First-principles data

BaSrHgP2 in No. 156 / DFT-PBEsol / density of states within about 0.2 eV of the Fermi level: 0.115 states/eV per atom
hcp Mn in P63/mmc / DFT-PBE / density of states within about 0.2 eV of the Fermi level: 1.374 states/eV per atom
NbMnB in No. 69 / DFT (r2SCAN) / density of states within about 0.2 eV of the Fermi level: 0.668 states/eV per atom / spin polarisation near the Fermi level: 7.54 % / largest spin moment on one atom: 2.348 μB
RuCuAl in Imma / DFT-PBEsol / density of states within about 0.2 eV of the Fermi level: 0.667 states/eV per atom
ordered Hf0.5Zr0.5Si in No. 11, (001) in-plane biaxial strain of +0.5% / DFT (LDA) / density of states within about 0.2 eV of the Fermi level: 0.246 states/eV per atom
HfTa in No. 164 / rSCAN / density of states within about 0.2 eV of the Fermi level: 1.389 states/eV per atom / mean Fermi velocity: 3.171 10⁵ m/s
L12 Ni3Fe in Pm-3m / LDA (VWN) / density of states within about 0.2 eV of the Fermi level: 0.791 states/eV per atom / spin polarisation near the Fermi level: -59.97 % / largest spin moment on one atom: 2.850 μB [experiment: ordered moment 2.97 μB (for Fe, neutron diffraction)]
Hf4TiN5 in R-3m / DFT-PBEsol / density of states within about 0.2 eV of the Fermi level: 0.324 states/eV per atom
Nb2Cd3P4 in No. 215, at the lattice parameters of Nb2Cd3As4 / MS2 / density of states within about 0.2 eV of the Fermi level: 0.678 states/eV per atom
TaReS3Se in P3m1 / PBE+D3(BJ) / density of states within about 0.2 eV of the Fermi level: 0.731 states/eV per atom
ordered Ga0.5Al0.5 in No. 12, +3% (001) biaxial strain, out-of-plane dimension fixed / DFT (LDA) (remark: doubtful: the k-mesh, or the interpolation on it, may be too coarse) / density of states within about 0.2 eV of the Fermi level: 0.388 states/eV per atom
NiPt in R-3m / DFT (r2SCAN) / density of states within about 0.2 eV of the Fermi level: 0.648 states/eV per atom / mean Fermi velocity: 5.435 10⁵ m/s / spin polarisation near the Fermi level: -47.66 % / largest spin moment on one atom: 0.943 μB [experiment: Ni0.5Pt0.5 (alloy, Fm-3m): ordered moment 0.28 μB (for Ni, magnetic diffuse neutron scattering)]